Computed values

ZnSnN2 (space group Pca21) by PET-OMAD-S (machine-learned potential) => E − E(Pna21 ordering) 73.53 meV per atom
TiZrCa2O6 (space group R3m) by SevenNet-0 (machine-learned potential) (remark: without LO-TO splitting) => highest Γ-point phonon frequency 836 1/cm
orthorhombic ZnGeN2 (space group Pna21), +1.5% biaxial strain in the (001) plane by GGA-PBEsol => hole eff. mass (directional harmonic avg.) 0.416 m₀, strain energy 5.674 meV per atom, mean in-plane normal stress in the tension-positive convention 5.645 GPa
Al5P2As3 (space group Imm2) by PET-MAD-S 1.6 (machine-learned potential) => lowest optical phonon frequency at Γ (imaginary shown as negative) 81.16 1/cm
FeTa4S8 (space group F-43m) by GGA-PBEsol => ΔE_f -0.95 eV atom⁻¹
Pt3TiSe8 (space group C2/m), -1.2% biaxial strain parallel to (100) by r2SCAN+D3(BJ) => lattice constant a 23.52 Å, unit-cell parameter b 3.643 Å, c 6.266 Å, crystal density 8.097 g/cc, average nearest-neighbor distance 2.514 Å, shortest Ti–neighbor distance in the first coordination shell 2.567 Å
stannic oxide (SnO2) (space group Fd-3m) by HSE06@PBE => calculated E_g (direct) 3.284 eV; vs expt.: SnO2 (P42/mnm): band gap = 3.5 eV (n-type electrode)
cuprite copper(I) oxide, +2.4% biaxial strain parallel to (001) by GGA-PBEsol => lowest optical phonon frequency at Γ (imaginary shown as negative) 56.75 1/cm
VCo3Li2O8 (space group R-3m) by vdW-DF-cx => volume 9.2 Å3/atom
AlCu (space group Pm-3m) by LDA => volume 12.5 Å3/atom; vs expt.: AlCu (C2/m): volume = 14.03 Å³/atom (diffraction)
VSeTe, ultrathin sheet, in-plane strain: -1%, biaxial by GGA-PBEsol => VBM depth below vacuum 5.22 eV
α-berlinite (aluminium phosphate), at 20 gigapascals by RPBE => electron effective mass 0.47 m₀
CrMn2Cs3F12 (space group Amm2) by r²SCAN => DOS within ~0.4 eV of E_F 0.119 states/eV per atom, spin polarization ratio near the Fermi energy 100 %, largest local magnetic moment (spin contribution) 3.274 μB
Mg6BSi2 (space group P-62m) by r²SCAN => ΔE_f 0.03 eV atom⁻¹
FeSr2H6 (space group Fm-3m) by GGA-PBEsol => calculated E_g (direct) 1.226 eV
NbTiSr2O6 (space group P4/mmm), -1.5% biaxial strain parallel to (001) by GGA-PBEsol => DOS within ~0.2 eV of E_F 0.202 states/eV per atom, strain energy 7.401 meV per atom, mean in-plane normal stress in the tension-positive convention -6.693 GPa
RhLaGe3 (space group I4mm), +2% biaxial strain parallel to (001) by GGA-PBE => DOS within ~0.2 eV of E_F 0.380 states/eV per atom, strain energy 7.537 meV per atom, mean in-plane normal stress in the tension-positive convention 2.948 GPa
NbSe2, sheet by GGA-PBE => average nearest-neighbor distance 2.616 Å, geometric thickness (center to center of the outermost atoms) 3.357 Å, lattice constant a 3.474 Å, average distance from the Nb site to its 6 nearest neighbors 2.616 Å
Re3Te2Se2Br, ultrathin sheet by HSE06@PBE => calculated E_g (direct) 1.710 eV
vanadium dioxide(R), +1.6% biaxial strain parallel to (001) by SevenNet-0 (machine-learned potential) => strain energy 2.565 meV per atom, mean in-plane normal stress in the tension-positive convention 1.543 GPa
Hf2GeSiTe2 (space group P-4m2) by r²SCAN (remark: doubtful: it relaxed to a cell whose proportions differ from the given one's by over 8%) => DOS within ~0.2 eV of E_F 0.219 states/eV per atom
AlGaIn2S6 (space group Cm) by PET-MAD-S 1.6 (machine-learned potential) => volume 22.3 Å3/atom
CuRb4PBr3 (space group P-6m2), at 0.5 gigapascals by GGA-PBE => change in cell volume -3.827 %
SnHgSeTe (space group R3m) by optB88-vdW => lowest optical phonon frequency at Γ (imaginary shown as negative) 54.81 1/cm
GaAlSb2 (space group R3m) by GGA-PBEsol (remark: without LO-TO splitting) => highest Γ-point phonon frequency 317 1/cm
MoSSe, ultrathin sheet by PBE0@PBE => calculated bandgap 2.78 eV
trigonal cesium antimony bromide (space group P-3m1), +2% strain along [1-100], no Poisson relaxation by HSE06 => calculated bandgap 2.62 eV; vs expt.: unstrained Cs3Sb2Br9 (P-3m1): optical gap = 2.52 eV (powder, absorption edge)
TiMoN2 (space group P3m1) by PET-OMat-S (machine-learned potential) => ΔE_f -1.02 eV atom⁻¹
HfTiO4 (space group C2/m), -1.2% biaxial strain in the (001) plane by GGA-PBEsol => lattice constant a 10.62 Å, unit-cell parameter b 3.831 Å, c 7.779 Å, crystal density 6.485 g/cc, average nearest-neighbor distance 1.957 Å, shortest Hf–neighbor distance in the first coordination shell 1.993 Å; vs expt.: unstrained HfTiO4 (Pbcn): density = 7.21 g/cm³
NiCu2 (space group Fm-3m) by PET-OMat-S (machine-learned potential) (remark: without LO-TO splitting) => highest Γ-point phonon frequency 264 1/cm
NiCoRu (space group Cm) by GGA-PBEsol (remark: doubtful) => total magnetic moment per atom 0.58 μ_B/atom
Bi4SnTe7 (space group P-3m1) by MACE-MPA-0 (machine-learned potential) (remark: doubtful: it includes the strain energy of another functional's geometry) => ΔE_f -0.28 eV atom⁻¹; vs expt.: formation enthalpy = -255.8 kJ/mol (298 K, EMF)